Crystal  Space group  System  Theory  Remark  Result  lab value
tetragonal Cs2SbOF5(100) surface  I4mm  6.3 Å film  r²SCAN+D3(BJ)  -  surface energy 0.2 J/m2  -
fcc Co  -  substitutional Pb dopant, 1 in 27  HSE06  doubtful  net spin moment of the cell 47.99 μB  -
tetragonal Ag2V3(110) surface  I4/mmm  4.2 Å film  HSE06  -  density of states within about 0.2 eV of the Fermi level 0.784 states/eV per atom  -
CsCl-type AuCs  -  -  MS2  -  volume 39 Å³/atom  volume = 38.71 Å³/atom (diffraction)
orthorhombic antiperovskite Ba3GeO(001) surface  -  7.4 Å film  r²SCAN+D3(BJ)  -  ionization potential 1.8 eV  -
Fe7Co5Ni2  P4/mmm  -  PBEsol  -  formation energy 0.0 eV/atom  -
InAl5As2Sb4  P3m1  -  HSE06  -  calculated widest gap near the Fermi level 0.584 eV; calculated gap between filled and empty levels 0.584 eV  -
Cr2AgS4  C2/m  (001) surface, 5.3 Å film  HSE06  -  density of states within about 0.2 eV of the Fermi level 0.147 states/eV per atom; spin polarisation near the Fermi level -49.27 %  -
ScRu2Ga2  P4/mbm  -  optB88-vdW  -  density of states within about 0.4 eV of the Fermi level 0.413 states/eV per atom  -
trigonal Mo2S3Te  P-3m1  Se-on-Te substitution, 1 in 6  HSE12  -  calculated widest gap near the Fermi level 0.882 eV; calculated gap between filled and empty levels 0.882 eV  -
rhombohedral B4PAs2Sb  R3m  -  PET-MAD-S 1.6 (machine-learned potential)  -  bulk modulus 132 GPa  -
cinnabar (HgS)  P3221  Cd substituting for Hg, 16.7% Cd  r²SCAN+D3(BJ)  -  calculated widest gap near the Fermi level 1.619 eV; calculated gap between filled and empty levels 1.619 eV  undoped HgS (α, P3121): band gap = 2.03 eV (direct)
monoclinic Cd2Zn2Ca4As3P  Pm  -  r2SCAN  -  electron effective mass 0.33 m_e  -
orthorhombic Au4CsRbAsP  F222  -  PBEsol  -  volume 32 Å³/atom  -
tetragonal Rh4CrTi5  P4/mmm  -  r2SCAN  -  lowest optical phonon at the zone centre (negative if imaginary) 25.78 cm⁻¹  -
tetragonal Pd4YSb2(001) surface  P42/mnm  4.3 Å film  r2SCAN  -  calculated band gap 0.0 eV  -
VRh3  Pm-3m  W substituting for V, 1 in 8  r2SCAN  -  density of states within about 0.4 eV of the Fermi level 0.667 states/eV per atom  -
CdSe  Fm-3m  Zr substituting for Cd, 1 in 27  vdW-DF2  doubtful: it includes the strain energy of another functional's geometry  substitution energy -2.8 eV  -
hexagonal Co7Fe  P-6m2  -  r²SCAN+SOC  -  density of states within about 0.4 eV of the Fermi level 0.815 states/eV per atom; largest spin moment on one atom 2.762 μB; largest orbital moment on one atom, in size 0.084 μB  -
ilmenite-type ZnGeO3  -  Co-on-Ge substitution, 1 in 8  GAM  -  net spin moment of the cell 5.001 μB; largest spin moment on one atom 3.010 μB  -
cubic NiNb3  Pm-3n  -  LDA  -  density of states within about 0.4 eV of the Fermi level 1.151 states/eV per atom  -
YNi4Cd  F-43m  -  r2SCAN  -  density of states within about 0.4 eV of the Fermi level 0.784 states/eV per atom  -
tetragonal Sn2In4Au3  I-4m2  -  PBEsol  doubtful  density of states within about 0.2 eV of the Fermi level 0.321 states/eV per atom  -
CaPdF5  C2/c  O substituting for F (site 1 of 3), 10% O  r2SCAN  doubtful: the cells may be in different spin or electronic states, so their differences needn't come from the stated change  mean distance from the doped site to its 3 nearest neighbours 2.082 Å; change in volume per atom -9.259 %  -
TiRu3O8  P2/m  neutral Ti vacancy, 48-atom cell, from the pure elements  PBEsol  -  formation energy 9.3 eV  -
tetragonal Zn4Au5Ge(110) surface  P4/mmm  9.1 Å film  HISS  doubtful: it includes the strain energy of another functional's geometry  surface energy 0.7 J/m2  -
cubic BiCs2F6(111) surface  Fm-3m  10.7 Å film  mBEEF  -  density of states within about 0.2 eV of the Fermi level 0.549 states/eV per atom  -
orthorhombic SnAu3Mg2Sr3(010) surface  Amm2  13.5 Å film  MACE-MPA-0 (machine-learned potential)  -  surface energy 0.7 J/m2  -
PtSn2S4Se2  -  2D form  SCAN+rVV10  doubtful  ionization potential 6.3 eV  -
rhombohedral TiCl2  R3m  -  LDA  -  electron effective mass 1.25 m_e  -
monoclinic Sn2AgBa2  C2/m  -  OFR2  doubtful: it includes the strain energy of another functional's geometry  formation energy -0.6 eV/atom  -
ZrRhAs  P31m  neutral As-on-Rh antisite, 27-atom cell, from the pure elements  HSE06  doubtful: it includes the strain energy of another functional's geometry  formation energy 2.7 eV  -